DFT results

With GGA-PBEsol, we obtain for the (110) surface plane of MoNTi (I41md, tetragonal) (4.4 Å thick film) a surface energy of 3.00 J/m².
Calculations on the (110) surface plane of face-centered cubic cobalt metal (10.0 Å thick film) with GGA-PBE yield a mean distance to the nearest neighbour of 2.403 Å, a distance between the film's outermost nuclei of 8.453 Å and a shortest distance between two atoms of 2.362 Å.
When C (graphene monolayer, P63/mmc) is measured, the work function is 4.4 eV (monolayer, UPS). Calculations on a freestanding sheet of C (carbon) (R-3m, rhombohedral) (N = 2 layers) with vdW-DF-cx yield a work function of 4.49 eV.
With LDA (VWN), we obtain for the (110) surface plane of Ga4Ni3 (C2/m, monoclinic) (10.9 Å thick film) a density of states within about 0.2 eV of the Fermi level of 0.511 states/eV per atom.
With optB86b-vdW, we obtain for the neutral Pd_i defect in CdLa2Pd2 (P4/mbm, tetragonal) (30-atom host supercell, chemical potentials taken from the elemental phases) (remark: doubtful: it includes the strain energy of another functional's geometry) a defect formation energy of 0.18 eV.
With PET-OMAD-S (machine-learned potential), we obtain for a sheet of Bi4Sb2TeS8 an energy of formation of -0.29 eV per atom.
Calculations on Cd substituting for Pd (11-fold site) in Pt3Pd3GeSi2 (Amm2) (16.7% Cd) with GGA-PBEsol yield a density of states within about 0.4 eV of the Fermi level of 0.186 states/eV per atom.
Calculations on the Ga_Ge defect in Ag2GeLi4Zn (R3m, rhombohedral) (1 out of 4) with PET-MAD-S 1.6 (machine-learned potential) yield a substitution energy of 0.18 eV.
Calculations on K3RbS4Se (R3m, rhombohedral) with GGA-PBE yield a mean electron mass of 1.98 electron masses.
With DFT-LDA, we obtain for the neutral V_Ge defect in GeSb2Te4 (GST-124) (R3m, rhombohedral) (28-atom host supercell, chemical potentials taken from the elemental phases) a defect formation energy of 0.92 eV.
With SevenNet-0 (machine-learned potential), we obtain for Li2GaPTe (P4/mmm) an energy of formation of -0.50 eV per atom.
With GGA-PBE, we obtain for the (110) surface of MoB4 (Immm) (5.1 Å film) a surface energy of 1.99 J/m².
With r²SCAN, we obtain for Ba2SrSn3O9 (P-3m1) (remark: doubtful: it includes the strain energy of another functional's geometry) an energy of mixing from BaSnO3 and SrSnO3 in the Pm-3m structure of 2.418 meV/atom.
Calculations on Li substituting for Mg (site 2 of 2) in Mg4GeSiO8 (P3m1) (1 in 8) with GGA-PBE yield a lattice constant a of 6.101 Å, a lattice constant c of 4.912 Å, a mean distance from the doped site to its 6 nearest neighbours of 2.297 Å and a change in volume per atom of 2.259 %.
Calculations on the (110) surface plane of α-BiLi (14.2 Å thick film) with r²SCAN yield a density of states within about 0.2 eV of the Fermi level of 0.397 states/eV per atom.
With rSCAN, we obtain for AsIn5Sb4 (R3m, rhombohedral) (remark: doubtful: it includes the strain energy of another functional's geometry) an energy of formation of -0.25 eV per atom.
Experimentally, Rb2KCrF6 (Fm-3m) has a = 8.817 Å (diffraction). With GGA-PBEsol, we obtain for Rb2KCrF6 (Fm-3m) a density of 3.679 g/cm³, a mean distance to the nearest neighbour of 2.209 Å, a lattice constant a of 8.789 Å and a mean distance from Rb to its 12 nearest neighbours of 3.121 Å.
Calculations on the neutral V_Hf defect in HfZrO4 (hafnium zirconate) (P-4m2, tetragonal) (24-atom host supercell, chemical potentials taken from the elemental phases) with PET-OMat-S (machine-learned potential) yield a defect formation energy of 16.35 eV.
Calculations on the neutral V_Si defect (site 2 of 2) in C2SiZr (P3m1, trigonal) (32-atom host supercell, chemical potentials taken from the elemental phases) with r²SCAN yield a defect formation energy of 5.73 eV.
Experiment gives Nb2O5 (phase not stated) a formation enthalpy of -455.2 kcal/mol (298 K, combustion calorimetry). Calculations on Nb2O5 (Pbam) with GGA-PBE yield an energy of formation of -2.63 eV per atom.
With PBEsol+D3(BJ), we obtain for the Ag_Zn defect in Mg3S4Zn (Pm-3m, cubic) (1 out of 4) (remark: doubtful) a net spin moment of the cell of 0.405 μB and a largest spin moment on one atom of 0.068 μB.
Calculations on Mg2ZnSiO5 (Cmme) with HSE yield a calculated band gap of 4.01 eV.
When TiO2 (phase not stated) is measured, the ionisation energy is 7.3 eV. With GGA-PBEsol, we obtain for the (010) surface plane of TiO2 (titania) (Pnma, orthorhombic) (5.7 Å thick film) an ionization potential of 7.84 eV.
Calculations on the neutral V_Sn defect in O4SiSn (Cmmm, orthorhombic) (24-atom host supercell, chemical potentials taken from the elemental phases) with r²SCAN yield a defect formation energy of 9.85 eV.
Calculations on Cl2ITl3 (P-6m2, hexagonal) with MACE-MPA-0 (machine-learned potential) yield an energy of formation of -0.99 eV per atom.
With GGA-PBEsol, we obtain for the neutral Y_Nb defect in fergusonite yttrium orthoniobate (24-atom host supercell, chemical potentials taken from the elemental phases) a defect formation energy of 3.65 eV.
Calculations on the (11-20) surface plane of CdPbSTe (R3m, rhombohedral) (6.4 Å thick film) with HSE06@PBE yield an ionization potential of 5.49 eV.
With MACE-MPA-0 (machine-learned potential), we obtain for Ni3Si8Ti5 (Pm, monoclinic) a bulk modulus of 138 GPa.
Measurements on Hg (solid, R-3m) find a density of 14.193 g/cm³ (234.35 K). With GGA-PBE, we obtain for Hg (elemental mercury) (Im-3m, cubic) a lattice constant a of 3.848 Å, a density of 11.69 g/cm³, a mean distance to the nearest neighbour of 3.333 Å and a shortest distance between two atoms of 3.333 Å.
With GGA-PBE, we obtain for the (100) surface plane of C2GeSi3 (Imm2, orthorhombic) (9.7 Å thick film) a surface energy of 1.27 J/m².
With DFT-LDA, we obtain for P substituting for N (site 3 of 6) in InGaN2 (P3m1) (1 in 18) (remark: doubtful: it includes the strain energy of another functional's geometry) a substitution energy of 1.69 eV.
With SevenNet-l3i5 (machine-learned potential), we obtain for the In_Si defect in beta-carborundum (1 out of 16) a substitution energy of 3.15 eV.